BiCl3 (space group Pm-3m), +2% biaxial strain in the (001) plane; HSEsol; theoretical min. direct gap: 1.617 eV
TaVO5 (space group I4mm), at 5 GPa; PBEsol; volumetric strain: -3.267 %
SnSeS (space group P3m1); PBE; effective mass of electrons: 0.33 m₀
Fe2IrPd (space group P4/mmm), +0.8% biaxial strain parallel to (001); PBE; net magnetic moment μ: 0.00 Bohr magnetons per atom
Ba2HfZrO6 (space group P4/mmm), -2.4% biaxial strain in the (110) plane, other dimensions held; HSE06@PBE; theoretical min. direct gap: 5.323 eV
HfZrN2 (space group P-6m2); r2SCAN; theoretical band gap: 0.00 eV
La2NiHfO6 (space group P4/mmm); PBEsol (remark: doubtful); net magnetic moment μ: 0.06 Bohr magnetons per atom
TiNbMo2 (space group Imm2), +0.8% biaxial strain parallel to (001); PET-OMat-S (machine-learned potential); E_strained − E_unstrained: 1.612 meV atom⁻¹; direction-averaged in-plane stress σip (positive for tension): 1.853 GPa
VNbO2F3 (space group P-1); r2SCAN; largest single-site spin moment (m_max): 1.850 μ_B
lanthanum tantalate (space group P-4m2); PBE; atomic volume: 12.8 Å3/atom; vs experiment: LaTaO4 (Cmc21): volume 13.72 Å³/atom (diffraction)
Zr2S3Se, sheet; PET-MAD-S 1.6 (machine-learned potential); average in-plane Young's modulus of the sheet: 65.13 N/m
Co2Pd2Si3Ge (space group Pm); PBE; formation energy from the elements: -0.43 eV/atom
Fe3PdPtNi (space group P3m1); EAM (force field); polycrystalline shear modulus in the Voigt-Reuss-Hill approximation: 63.09 GPa; VRH-averaged elastic modulus E: 171.4 GPa; stiffness matrix element C11: 318.2 GPa; stiffness matrix element C12: 155.9 GPa; stiffness matrix element C13: 134.0 GPa; stiffness matrix element C33: 327.9 GPa
BaLi2SnSe4 (space group P-42c); PBE; atomic volume: 28.8 Å3/atom
hafnium titanate (space group P21/m); PBEsol (remark: without LO-TO splitting); highest phonon wavenumber at q = 0 (without LO–TO splitting): 982 cm⁻¹
Fe (space group Im-3m), spins alternating (110) planes; LDA (remark: doubtful: the cells may differ in a second way, such as a distortion that only some of them made, so their differences needn't come from the stated change); density: 9.637 g/cm³; average nearest-neighbor distance ⟨dNN⟩: 2.387 Å; vs experiment: Fe (α, Im-3m): density 7.87 g/cm³